Computed values

compound	space group	case	lab value	theory	remark	result
monoclinic In3ScY2Se6(010) slab	#12	6.0 Å thick	-	GGA-PBEsol	-	surface energy γ 0.8 J/m²
Sc6TeSSe	Cm	-	-	r2SCAN meta-GGA	-	mean density of states in a window of roughly ±0.4 eV centred on EF 0.808 states/eV per atom; enthalpy of mixing ΔH_mix from the C2/m end members Sc6Te2Se and Sc6S2Se 9.992 meV/atom
rhombohedral ZrHfPb2O6	#148	-	-	r2SCAN meta-GGA	-	formation energy -2.8 eV per atom
tetragonal SnRh2Y3(110) slab	#123	9.5 Å thick	-	HISS	-	computed band gap 0.0 eV
LaPt4Ni	P-31m	Ga substituting for Pt (6-fold site), 1 in 24	-	PET-MAD-S 1.6 (machine-learned potential)	-	energy of substitution -0.4 eV
tetragonal Ga3Zr5	#140	-	-	r2SCAN meta-GGA	-	formation energy -0.6 eV per atom
trigonal PbLaSbO6(11-20) slab	#149	5.5 Å thick	-	HSE06 hybrid DFT	-	computed band gap 3.1 eV
hexagonal MoN	#194	Na_Mo (site 1 of 2), 2.78% Na doping	-	GGA-PBEsol	-	mean density of states in a window of roughly ±0.4 eV centred on EF 0.407 states/eV per atom
tetragonal Tl5Te3	#140	V_Tl⁰ (6-fold site), 32-atom cell, Tl-rich growth conditions	-	PET-OMat-S (machine-learned potential)	-	E_f 1.2 eV
cubic PtMn3	#221	-	PtMn3 (cubic L1_2, Pm-3m): band gap = 0 eV (metallic, no gap)	HSEsol	-	computed band gap 0.0 eV
cubic AlFeRuTa	#216	-	-	r2SCAN meta-GGA	-	conduction-band effective mass 0.24 m_e
tetragonal Hg3STe2	#119	As_S, substitution level 1/5	-	rMS-RPBEl	doubtful	net spin magnetization integrated over the cell 0.499 Bohr magnetons; maximum atom-resolved spin moment 0.074 Bohr magnetons